Ca<sub>8</sub>W<sub>7</sub>TeO<sub>32</sub> (#81) was studied in r²SCAN, where its modulus of rigidity equals 38 GPa and its Young's modulus E equals 100 GPa.
Within r²SCAN, TaSbO<sub>5</sub> (#9) is found to have a crystal density of 7.71 g/cm3, an energy above the lowest-energy combination of other phases of -17 meV atom⁻¹ and an E<sub>coh</sub> per atom of 5.76 eV atom⁻¹.
Within r2SCAN+U, FeGaV<sub>2</sub>O<sub>8</sub> (#12) is found to have a modulus of rigidity of 60 GPa and a Young's modulus E of 151 GPa.
Within HSE06, Al2AsP (Pmc21) is found to have a calculated band gap of 2.4 eV.
Hf<sub>5</sub>Ta<sub>3</sub>N<sub>12</sub> (#148) was studied in r²SCAN, where its cell volume per atom equals 12 A^3/atom.
A (103)-oriented surface of MnNi<sub>2</sub> (#71) was studied in r²SCAN, where its surface energy γ equals 2.1 J m-2.
Within r²SCAN, NaPt3AgB (P6/mmm) is found to have a total magnetic moment per atom of 0.0 μB/atom.
a BaNiO₂(111) slab (Cmcm) (no spin) was studied in r2SCAN+rVV10, where its surface energy γ equals 1.3 J m-2.
MnSe<sub>2</sub>O<sub>7</sub> (#15) was studied in r2SCAN+U+rVV10, where its formation energy from the elements equals -1.0 eV atom⁻¹.
Nd<sub>6</sub>LuMg<sub>22</sub> (#160) (no spin) was studied in r²SCAN, where its crystal density equals 3.45 g/cm3 and its total DOS at the Fermi energy equals 0.647 per eV per atom.
A (001)-oriented surface of ramsdellite-type TiO<sub>2</sub> was studied in r²SCAN, where its ionization energy equals 7.9 eV. In the lab, TiO2 (P42/mnm) shows an ionisation energy of 7.57 eV (single crystal, (001) face, UPS work function plus XPS valence-band edge).
Within r2SCAN, with faces that a learned potential relaxed and DFT didn't, Co4GeSi7 (Fd-3m) is found to have an energy of formation of a 5 nm nanocrystal based on surface slabs optimised with an ML potential instead of DFT of -0.156 eV atom⁻¹.